DFT results

| compound | space group | case | measured | functional | remark | result |
|---|---|---|---|---|---|---|
| BiAt | C2/m | As$_{\mathrm{Bi}}$ defect (3-fold site), on 1 of 12 sublattice sites | - | SG4 | doubtful: it includes the strain energy of another functional's geometry | energy of substitution 0.15 eV |
| AgZnInTe$_{3}$ | Cm | - | - | HSE | - | length of lattice vector a 14.93 Å; unit-cell parameter b 4.489 Å; cell parameter along the c axis 6.412 Å; D$_{calc}$ 5.740 g/cm^3; mean nearest-neighbor separation 2.697 Å; β angle of the conventional unit cell 115.4 degrees |
| Ga$_{5}$N$_{2}$P$_{2}$Sb | Cm | neutral V$_{\mathrm{P}}$ defect (site 2 of 2), 30-atom simulation cell, with respect to the elemental phases | - | GGA-PBEsol | - | formation energy 2.20 eV |
| (010)-oriented Tl$_{5}$BiTe$_{4}$ surface | C2/m | 9.0 Å thick film | - | HISS | - | calculated direct gap E$_{g}$,dir 1.310 eV |
| Ba$_{4}$N$_{2}$FBr | R$\bar{3}$m | Ge$_{\mathrm{N}}$ defect, on 1 of 8 sublattice sites | - | r²SCAN | - | total magnetic moment per cell 1 μ_B; maximum site-projected spin moment 0.498 μ_B |
| Ir$_{2}$Co$_{2}$PtAl$_{5}$ | C2/m | - | - | r²SCAN+SOC | - | electronic density of states near the Fermi level (within about 0.4 eV) 0.348 states/eV per atom |
| CrRh3 | P63/mmc | - | - | PBEsol+DMFT | - | largest screened d-shell local moment in the paramagnetic phase 1.226 μ_B; largest equal-time local magnetic moment of any d shell 2.511 μ_B; quasiparticle mass enhancement 1/Z 1.681 |
| GaSb | - | Zr$_{\mathrm{Ga}}$ defect, on 1 of 16 sublattice sites | - | DFT-LDA | doubtful: the moment doesn't fit the electron count, so bands are partly filled on this k-mesh | total magnetic moment per cell 0.774 μ_B; maximum site-projected spin moment 0.325 μ_B |
| (11$\bar{2}$0)-oriented Be$_{6}$NiZn surface | R$\bar{3}$m | 9.2 Å thick film | - | GGA-PBEsol | - | vacuum work function 5.07 eV |
| Ti$_{2}$Mo$_{3}$S$_{10}$ | Cm | - | - | rVV10 | - | electronic density of states near the Fermi level (within about 0.4 eV) 0.354 states/eV per atom; Voigt–Reuss–Hill shear modulus 30.13 GPa; isotropic Young's modulus in the Voigt–Reuss–Hill (VRH) scheme 76.25 GPa; Poisson's ratio ν$_{H}$ in the Hill approximation 0.265 |
| (110)-oriented LiZrRhSn surface | F$\bar{4}$3m | 6.8 Å thick film | - | GGA-PBEsol | - | vacuum work function 3.39 eV |
| (11$\bar{2}$0)-oriented Nb$_{3}$TiC$_{2}$Ge$_{2}$ surface | P3m1 | 4.7 Å thick film | - | r²SCAN | - | electronic density of states near the Fermi level (within about 0.2 eV) 0.401 states/eV per atom |
| La$_{2}$Ni$_{3}$Si$_{2}$ | C2/m | - | - | r²SCAN | - | formation energy per atom -0.61 eV/atom |
| Ba2WO5 | Pnma | Cu substituting for W, 1 in 4 | undoped Ba2WO5 (Pnma): band gap = 3.9 eV (powder, UV-vis diffuse reflectance) | GGA-PBEsol | - | calculated largest eigenvalue gap in the neighborhood of the Fermi level 1.803 eV; calculated HOMO-LUMO energy gap ΔE$_{HL}$ 0.000 eV |
| Mg$_{14}$CoGe$_{13}$O$_{42}$ | R3 | - | - | HSE | - | calculated HOMO-LUMO energy gap ΔE$_{HL}$ 3.023 eV; maximum site-projected spin moment 1.206 μ_B |
| (010)-oriented Ru$_{2}$CuAl$_{3}$ surface | Cmmm | 12.5 Å thick film | - | BEEF-vdW | - | electronic density of states near the Fermi level (within about 0.2 eV) 0.367 states/eV per atom |
| Ge7Si5 | Pm | neutral Si-on-Ge antisite (site 7 of 7), 24-atom cell | - | GW (G0W0@r²SCAN) | - | calculated largest eigenvalue gap in the neighborhood of the Fermi level 1.028 eV; calculated HOMO-LUMO energy gap ΔE$_{HL}$ 1.028 eV |
| (100)-oriented Sr$_{3}$BiS$_{4}$ surface | I4/mmm | 6.0 Å thick film | - | HSE | doubtful: it includes the strain energy of another functional's geometry | γ$_{surf}$ 0.40 J/m2 |
| BaRhB | P4/nmm | Ag$_{\mathrm{Rh}}$ defect, on 1 of 8 sublattice sites | - | r²SCAN+SOC | - | electronic density of states near the Fermi level (within about 0.4 eV) 0.605 states/eV per atom |
| CaGa$_{2}$Sn | P4/mmm | - | - | r²SCAN | - | length of lattice vector a 4.504 Å; cell parameter along the c axis 4.381 Å; D$_{calc}$ 5.573 g/cm^3; mean nearest-neighbor separation 3.142 Å; mean bond length at the Sn site for 12-fold coordination 3.156 Å |
| (001)-oriented ScCr$_{2}$Te$_{4}$ surface | C2/m | 12.2 Å thick film | - | r²SCAN | - | vacuum work function 5.11 eV |
| Ir$_{2}$Rh$_{3}$ | P$\bar{1}$ | neutral V$_{\mathrm{Ir}}$ defect (next to 5 Ir and 7 Rh), Rh-rich environment, 30 atoms per supercell | - | r²SCAN | - | formation energy 1.73 eV |
| Sn$_{8}$Si$_{7}$C | Cm | neutral H$_{\mathrm{i}}$ defect, supercell of 48 atoms | - | HSE | - | calculated HOMO-LUMO energy gap ΔE$_{HL}$ 0.000 eV |
| Nb$_{2}$Te | P4/nmm | - | - | DFT-LDA | - | electronic density of states near the Fermi level (within about 0.4 eV) 0.689 states/eV per atom |
| tetradymite-type Bi$_{2}$Te$_{2}$Se | R$\bar{3}$m | - | band gap = 0.3 eV (n-type) | r²SCAN+rVV10 | - | calculated largest eigenvalue gap in the neighborhood of the Fermi level 0.524 eV; calculated HOMO-LUMO energy gap ΔE$_{HL}$ 0.524 eV |
| WSiC2 | R3m | neutral C vacancy (4-fold site), 28-atom cell, from the pure elements | - | rev-vdW-DF2 | doubtful: it includes the strain energy of another functional's geometry | formation energy 0.41 eV |
| (110)-oriented ZrTi$_{4}$Co surface | P4/mmm | 6.3 Å thick film | - | GGA-PBEsol | - | calculated band-gap energy 0.00 eV |
| Mg3Nb6O11 | P-3m1 | Ge substituting for Mg (6-fold site), 1 in 6 | - | GGA-PBEsol | - | energy of substitution 4.35 eV |
| NbPtCu | P$\bar{6}$m2 | neutral V$_{\mathrm{Cu}}$ defect, supercell of 36 atoms | - | HSE12s | - | electronic density of states near the Fermi level (within about 0.4 eV) 0.526 states/eV per atom |
| HfTaW$_{2}$Si$_{2}$ | Fmm2 | Ti$_{\mathrm{W}}$ defect, x_Ti = 25% | - | vdW-DF2 | - | electronic density of states near the Fermi level (within about 0.4 eV) 0.661 states/eV per atom |
| KGdTe$_{4}$ | P4/nbm | - | - | HSE | - | maximum site-projected spin moment 7.103 μ_B |
| BaCaCdPAs | Cmc2$_{1}$ | - | - | DFT-LDA | - | calculated band-gap energy 0.73 eV |